Crystal, Symmetry, Functional, Result, experiment
Mn5RhIr2, #65, DFT (r2SCAN), net magnetic moment μ 0.5 μB per atom, -
NaCo2O4H, P-3m1, DFT (r2SCAN), density ρ 5.08 g cm⁻³; formation energy ΔE_cp relative to the most competing phases 2 meV per atom; energy of cohesion 4.44 eV/atom, -
LiMn2BO4, #7, DFT (r2SCAN), E_f -2.2 eV/atom, -
SrTiN2, #129, DFT (r2SCAN), E_f -1.6 eV/atom, -
CuV2O4, #12, DFT (r2SCAN), density ρ 5.12 g cm⁻³; formation energy ΔE_cp relative to the most competing phases 207 meV per atom; energy of cohesion 5.57 eV/atom, -
T2-MgAl2C2, #164, DFT (r2SCAN), mean atomic volume 11 Å³ per atom, "volume = 11.49 Å³/atom (298 K, diffraction)"
Ba2IBrF2, #99, DFT (r2SCAN), E_f -3.3 eV/atom, -
RbCuTe, #194, DFT (r2SCAN), E_f -0.7 eV/atom, -